Calculated properties

In4SnSe8 in P-4 was studied in r2SCAN+rVV10, where its formation energy equals -0.59 eV/atom.
Within r2SCAN, AlB2-type zirconium boride is found to have a formation energy of -1.06 eV/atom. Measurements on ZrB2 (P6/mmm) find a formation enthalpy of -324 kJ/mol, or -1.119 eV/atom (298 K).
Within r2SCAN, BaSb3O6 in R-3 is found to have a formation energy of -1.60 eV/atom.
actinium sesquisulfide in R-3c was studied in r2SCAN, where its formation energy equals -2.46 eV/atom.
BaGa2O(PO4)2 in C2 was studied in r2SCAN+U, where its formation energy equals -2.55 eV/atom.
CsCu3O2 in P-3m1 was studied in r2SCAN, where its formation energy equals -0.82 eV/atom.
Ca2GaIrO6 in P21/c was studied in r2SCAN, where its formation energy equals -2.16 eV/atom.
Within r2SCAN, Sc5Ga3 in C2/m is found to have a formation energy of -0.60 eV/atom. Experimentally, Sc5Ga3 (P63/mcm) has a formation enthalpy of -475.2 kJ/mol (powder, 298 K, direct synthesis calorimetry).
Within r2SCAN, Sc6GeSe5 in Pmmm is found to have a formation energy of -1.70 eV/atom.
Sr3FeTiO7 in I4mm was studied in r2SCAN+U, where its formation energy equals -2.90 eV/atom.
SbO(PO4) in C2/c was studied in r2SCAN+rVV10, where its formation energy equals -1.98 eV/atom.
Within HSE06, pyrochlore yttrium dititanate is found to have a formation energy of -3.50 eV/atom. As measured, it has a formation enthalpy of -3874 kJ/mol (298 K).
inverse perovskite Ba3GeO in Pnma was studied in r2SCAN, where its formation energy equals -1.52 eV/atom.
B-type holmia was studied in r2SCAN, where its formation energy equals -3.92 eV/atom. In experiments on Ho2O3 (Ia-3), the formation enthalpy is -1883.4 kJ/mol.
Ba3Sr4O7 in Immm was studied in r2SCAN, where its formation energy equals -2.85 eV/atom.
Within r2SCAN, RbCuMnS2 in I-4m2 is found to have a formation energy of -1.04 eV/atom.